Calculated properties

Crystal & Symmetry & Case & experiment & Method & Remark & Result \\
\hline
AgCuIn intermetallic & #139 & - & - & SCAN & doubtful: it includes the strain energy of another functional's geometry & formation energy 0.07 eV/atom \\
titanium selenide TiSe₂ & #186 & (0001) plane strained biaxially by +1.6%, remaining dimensions unchanged & TiSe2 (P-3c1): band gap 0.09 eV (film, 3 layers, 10 K, ARPES) & HSE06+D3(BJ) & doubtful & calculated smallest direct gap 0.673 eV \\
BC₂V₆ & #148 & - & - & PBEsol & - & volume 10.8 Å³/atom \\
Nb₂Ti₄Mo₃ intermetallic & #164 & - & - & SevenNet-0 (machine-learned potential) & doubtful: it relaxed to a cell whose proportions differ from the given one's by over 8% & lowest optical phonon at the zone centre (negative if imaginary) 66.76 cm⁻¹ \\
CoAgAl₂ intermetallic & #225 & - & - & EAM (force field) & - & volume 15.8 Å³/atom \\
ZnSnO3 & R32 & - & ZnSnO3 (R-3): optical gap 3.7 eV (at an unstated temperature, by optical absorption) & HSEsol & - & calculated smallest direct gap 3.230 eV; hole mass (harmonic mean over directions) 1.633 m_e \\
Ti2Au2C & R-3m & - & - & HSE06 & - & volume 14.6 Å³/atom \\
SSc₂Se₂ & #160 & - & - & r2SCAN+rVV10 & - & bulk modulus 38 GPa \\
zirconium molybdenum nitride Zr₄MoN₄ & #87 & - & - & PBEsol & - & density of states within about 0.2 eV of the Fermi level 0.234 states/eV per atom \\
R-phase NiTi & #147 & under uniaxial strain of +0.5% in the [0001] direction & - & MACE-MPA-0 (machine-learned potential) & - & energy relative to the unstrained cell 0.100 meV/atom; uniaxial stress, positive in tension 0.473 GPa \\
Cd2CuHgTe4 & Pmm2 & - & - & r2SCAN & - & density of states within about 0.4 eV of the Fermi level 0.452 states/eV per atom \\
strontium tantalum oxide Sr₆TaO₈ & #225 & - & - & PBEsol & - & formation energy -2.85 eV/atom \\